Simulation summary

CdZnO2 (P3m1), +2% biaxial strain in the (0001) plane, other dimensions held by PET-OMat-S (machine-learned potential) (remark: without LO-TO splitting) → highest zone-center phonon frequency 482 cm⁻¹
Pb3Si5C4 (P3m1) by PET-OMat-S (machine-learned potential) (remark: without LO-TO splitting) → highest zone-center phonon frequency 848 cm⁻¹
wurtzite GaSb (P63mc), +0.5% biaxial strain in the (0001) plane by PET-OMAD-S+D3(BJ) (machine-learned potential) (remark: without LO-TO splitting) → highest zone-center phonon frequency 222 cm⁻¹ [expt.: unstrained GaSb (zinc blende, F-43m): highest zone-centre phonon 225.6 cm⁻¹ (Raman scattering)]
rhombohedral ordered Sn0.2Ge0.8S0.4Se0.6 (#160) by PET-OMat-S (machine-learned potential) (remark: without LO-TO splitting) → highest zone-center phonon frequency 261 cm⁻¹
NbP (I41md) by optB88-vdW (remark: without LO-TO splitting) → highest zone-center phonon frequency 378 cm⁻¹ [expt.: highest zone-centre phonon 391 cm⁻¹ (single crystal, Raman at room temperature)]
ordered Mg0.5Cd0.5I2, sheet by DFT (r2SCAN) (remark: without LO-TO splitting) → highest zone-center phonon frequency 240 cm⁻¹
Pt3Cu3Si2 (Pmmm) by PET-OMat-S (machine-learned potential) (remark: without LO-TO splitting) → highest zone-center phonon frequency 297 cm⁻¹
tetragonal KNaSe (#129) by DFT (LDA) (remark: without LO-TO splitting) → highest zone-center phonon frequency 201 cm⁻¹
tetragonal PbTiO3 (#99), uniaxially strained by +3% along [100], zero transverse strain by PET-OMAD-S (machine-learned potential) (remark: without LO-TO splitting) → highest zone-center phonon frequency 653 cm⁻¹ [expt.: unstrained PbTiO3 (tetragonal perovskite, P4mm): highest zone-centre phonon 626.8 cm⁻¹ (ceramic, 300 K, unpolarised Raman)]
monoclinic Si2GeN4 (#11) by PET-OMAD-S+D3(BJ) (machine-learned potential) (remark: without LO-TO splitting) → highest zone-center phonon frequency 1015 cm⁻¹
IrTe2 (P-3m1) by PET-OMat-S (machine-learned potential) (remark: without LO-TO splitting) → highest zone-center phonon frequency 167 cm⁻¹
L12 ScIr3 (#221), lattice parameters set to ScPt3 values by PET-OMat-S (machine-learned potential) (remark: without LO-TO splitting) → highest zone-center phonon frequency 229 cm⁻¹